Calculated properties

Sc4YN5 in R-3m
functional: PET-MAD-S 1.6 (machine-learned potential)
remark: without LO-TO splitting
top optical phonon: 645 cm⁻¹

ZnTiCO in R3m, +1.5% biaxial strain in the (10-10) plane
functional: PET-OMat-S (machine-learned potential)
remark: without LO-TO splitting
top optical phonon: 732 cm⁻¹

InAsAl2P4 in P3m1
functional: PET-MAD-S 1.6 (machine-learned potential)
remark: without LO-TO splitting
top optical phonon: 429 cm⁻¹

YAuAl in F-43m
functional: PBEsol
remark: without LO-TO splitting
top optical phonon: 215 cm⁻¹

Zr3N in R-3c
functional: PBEsol
remark: without LO-TO splitting
top optical phonon: 517 cm⁻¹

FeMnB2 in I-4m2
functional: MACE-MPA-0 (machine-learned potential)
remark: without LO-TO splitting
top optical phonon: 781 cm⁻¹

B2 RhAl in Pm-3m
functional: r2SCAN
remark: without LO-TO splitting
top optical phonon: 291 cm⁻¹

LiAuPbN2 in P-4m2
functional: PET-OMat-S (machine-learned potential)
remark: without LO-TO splitting
top optical phonon: 412 cm⁻¹

Sc3GaN4 in P4/mmm
functional: r2SCAN
remark: without LO-TO splitting
top optical phonon: 707 cm⁻¹

zinc-blende GaSb in F-43m
functional: PET-MAD-S 1.6 (machine-learned potential)
remark: without LO-TO splitting
top optical phonon: 221 cm⁻¹
experiment: highest zone-centre phonon = 226 cm⁻¹ (by Raman scattering, on a bulk sample)

K2Cd2PSb in P3m1
functional: PET-MAD-S 1.6 (machine-learned potential)
remark: without LO-TO splitting
top optical phonon: 191 cm⁻¹

CaPbTi2O6 in P4mm, at 7.5 GPa
functional: PBE
remark: without LO-TO splitting
top optical phonon: 825 cm⁻¹